First-principles data

| compound | space group | case | theory | remark | V/N [Å³ per atom] | observed |
|---|---|---|---|---|---|---|
| intermetallic HfCo3 | Pm-3m, No. 221 | - | DFT (PBEsol) | - | 12.4 | - |
| ZrIrAuIn | F-43m | - | MACE-MPA-0 (machine-learned potential) | - | 18.6 | - |
| In2Al3As4P | R3m, No. 160 | - | PET-OMAD-S (machine-learned potential) | - | 24.4 | - |
| intermetallic MoPd2 | Immm, No. 71 | - | DFT (PBEsol) | - | 14.5 | - |
| Mg4Sc4ZnNi | Cmmm | - | SevenNet-l3i5 (machine-learned potential) | doubtful: it relaxed to a cell whose proportions differ from the given one's by over 8% | 21.2 | - |
| CrTiSi3C5 | P3m1, No. 156 | - | LAK | - | 11.3 | - |
| intermetallic BaSrCa2Li | P4/mmm, No. 123 | - | r2SCAN+SOC | - | 48.2 | - |
| PtSe2Br6 | P-1, No. 2 | - | vdW-DF3-opt2 | - | 30.4 | - |
| intermetallic AgNi5 | Cmmm, No. 65 | - | PET-OMat-S (machine-learned potential) | - | 11.9 | - |
| LiCuZnSnS2Se2 | P1, No. 1 | - | MACE-MPA-0 (machine-learned potential) | - | 22.7 | - |
| Ba2TaVN6 | Amm2 | - | DFT (PBEsol) | - | 16.3 | - |
| P | R-3m, No. 166 | - | r2SCAN+D3(BJ) | - | 25.6 | P (Cmce): volume 19.03 Å³/atom (293 K, diffraction) |
| In4AlN5 (indium aluminum nitride) | I-4m2, No. 119 | - | PET-OMAD-S (machine-learned potential) | - | 14.4 | - |
| CaMg3 | Fm-3m | - | MS-B86bl | - | 27.1 | - |
| intermetallic Mg5TiGa2 | C222, No. 21 | - | DFT (PBEsol) | - | 19.0 | - |
| intermetallic Nb2Ni3Co | R-3m, No. 166 | at p = 5 GPa | HSE06 hybrid DFT | - | 12.3 | - |
| Cd5ZnTeS3Se2 | Cm | - | DFT (PBEsol) | - | 26.2 | - |
| wurtzite BAs | - | at p = 16 GPa | GFN1-xTB (tight binding) | - | 12.0 | BAs (F-43m) at ambient pressure: volume 13.63 Å³/atom (diffraction) |
| BaSnTe2 | R-3m | - | DFT-LDA | - | 35.7 | - |
| InGa2Al2As5 (indium gallium aluminum arsenide) | I-4m2, No. 119 | - | DFT (PBEsol) | - | 23.8 | - |
| HfIn2Al | I-4m2 | - | AM05 | - | 20.1 | - |
| In2AlAs2Sb | Imm2, No. 44 | - | DFT (PBEsol) | - | 28.4 | - |
| NaLaBi2O6 (sodium lanthanum bismuth oxide) | R3, No. 146 | - | BLYP | - | 16.6 | - |
| greenockite (CdS) | - | - | PET-OMat-S (machine-learned potential) | - | 26.2 | volume 25.12 Å³/atom (diffraction) |